PBE0 run on Ba3Si6O6(CN2)3N4 [P1] finished: volume = 15.1 Å3/atom
r2SCAN run on CsHgSbTe3 [P21/c] finished: volume = 39.5 Å3/atom
r2SCAN run on YGa2N3 [Cmc2_1] finished: volume = 13.2 Å3/atom
r2SCAN+rVV10 run on La4As3 [I-43d] finished: volume = 27.6 Å3/atom
r2SCAN run on MgSc(CN2)N [R3m] finished: volume = 11.1 Å3/atom
r2SCAN run on Hf2ZrB4 [Immm] finished: volume = 11.8 Å3/atom
r2SCAN+rVV10 run on TlSn2PTe2 [P-3m1] finished: volume = 28.5 Å3/atom
r2SCAN+rVV10 run on Ta7W2ReSb2 [P-4m2] finished: volume = 17.4 Å3/atom
r2SCAN run on perovskite GdScO3 finished: volume = 12.5 Å3/atom [observed: volume 12.47 Å³/atom (diffraction)]
r2SCAN+rVV10 run on Nb4MoGaSn2 [I4/mcm] finished: volume = 17.9 Å3/atom
r2SCAN run on Au2AlRhO4 [P-3m1] finished: volume = 11.9 Å3/atom
HSE06 run on TlGaP2 [I-42d] finished: volume = 23.5 Å3/atom
r2SCAN run on SrMg5 [P6/mmm] finished: volume = 27.9 Å3/atom
r2SCAN run on CuBe7B2 [P4mm] finished: volume = 8.2 Å3/atom
r2SCAN+rVV10 run on Sc3Sb2Te [Immm] finished: volume = 25.2 Å3/atom
r2SCAN run on YAl2N3 [Cmc21] finished: volume = 12.4 Å3/atom